First-principles data

[r²SCAN] U4FeSi3 [I4/mcm, no. 140]: magnetic moment = 0.18 μB/atom
[r2SCAN+rVV10] NaNb(AsO4)2 [C2/m]: formation energy = -1.91 eV/atom
[r²SCAN] Sc3Os3Cu2Be [Imma]: density = 10.22 g/cm³, cohesive energy = 5.71 eV/atom, states at Fermi level = 0.564 per eV per atom
[r²SCAN] SrAuAl2Ge [I4mm, no. 107]: volume = 20.9 Å³/atom
[r2SCAN+U fit to orders] Fe2VO4 [Imma, no. 74], transition: Curie: mean-field Curie temperature by the fit to orders = 520 K
[HSE06] CaICl [R-3m]: calculated band gap = 5.10 eV
[r2SCAN+rVV10] Ba2SrV2O8 [R3m, no. 160]: volume = 15.0 Å³/atom
[r2SCAN+U] Na2CoTiO4 [P2/c, no. 13]: magnetic moment = 0.00 μB/atom
[r2SCAN+rVV10] Cs3Cr2H3F6 [Cm, no. 8]: formation energy = -2.21 eV/atom
[r²SCAN] Tl3TaS4 [P-43m]: volume = 57.0 Å³/atom [observed: Tl3TaS4 (I-43m): volume = 28.20 Å³/atom (diffraction)]
[r²SCAN] Rb4Pb9 [I4mm, no. 107]: volume = 43.5 Å³/atom [observed: Rb4Pb9 (P21/m): volume = 40.26 Å³/atom (diffraction)]
[BEEF-vdW] La(SO4)I [P-1]: formation energy = -1.98 eV/atom